Computed values

DFT (PBEsol) predicts that CoCu9Al2 (P-3m1) (under an applied pressure of 2.5 GPa) has an average DOS within approximately ±0.4 eV of the Fermi level of 0.493 states/eV per atom, a spin polarization P close to the Fermi level of -35.15 % and a largest atomic spin magnetic moment of 1.345 μB. PET-OMat-S (machine-learned potential) predicts that ordered ZrW0.5Mo1.5N3 (P3m1) (-1% biaxial strain parallel to (11-20)) has a volume of 10.7 Å³/atom. r2SCAN+rVV10 gives Li4CaCdSn2 (R-3m) a calculated band-gap energy of 0.00 eV. DFT (PBEsol) gives KMgLuH6 (P3m1) a volume of 10.0 Å³/atom. DFT (PBEsol) predicts that 1T'-tantalum ditelluride (C2/m) (+2.4% biaxial strain parallel to (001)) has an average DOS within approximately ±0.2 eV of the Fermi level of 0.408 states/eV per atom. Experimentally, AlAs (F-43m) has a shear modulus of 44 GPa, a Young's modulus of 116 GPa and a longitudinal speed of sound of 5.7 km/s (approximate, derived from GaAs/AlAs superlattice line frequencies with elastic model, along growth axis, Raman folded acoustic phonons). Experimentally, AlAs (sphalerite, F-43m) has a microindentation hardness of 5 GPa (50 g load). Experimentally, AlAs (zincblende, F-43m) has a Poisson's ratio of 0.3. MACE-MPA-0 (machine-learned potential) gives wurtzite AlAs (P63mc) an arithmetic mean of the Voigt and Reuss shear moduli of 34.47 GPa, an isotropic Young's modulus in the Voigt–Reuss–Hill (VRH) scheme of 91.18 GPa, an E − E(Pa-3) of -146.9 meV per atom, a Poisson's ratio ν_H in the Hill approximation of 0.323, a calculated Vickers hardness (empirical relation) of 5.206 GPa and a v_L (polycrystal) of 6.046 km/s. When unstrained Mn2Sb (P4/nmm) is measured, the volume is 18.17 Å³/atom (diffraction). DFT (PBE) predicts that tetragonal Mn2Sb (P4/nmm) (-2.4% biaxial strain in the (001) plane) has a volume of 16.0 Å³/atom. WC gives SrPbRu2O6 (I-42m) (remark: doubtful: it includes the strain energy of another functional's geometry) an E_f of -1.56 eV per atom. DFT (PBEsol) gives Al4SeS3 (Pm) a hole effective mass m_h* harmonically averaged over directions of 0.860 m_0. DFT (PBE) predicts that MnNiP (P-62m) has a volume of 11.4 Å³/atom. Measurements on ZnS (F-43m) find a volume of 19.78 Å³/atom (diffraction). PET-MAD-S 1.6 (machine-learned potential) gives cubic zinc sulfide a volume of 19.6 Å³/atom. Measurements on unstrained SrTiO3 (cubic perovskite, Pm-3m) find a highest zone-centre phonon of 546 cm⁻¹ (earlier experimental reports). rigid-ion Morse (force field) gives cubic strontium titanate (Pm-3m) (uniaxial strain ∥ [110]: -1%) (remark: without LO-TO splitting) a highest optical phonon frequency at Γ of 704 1/cm.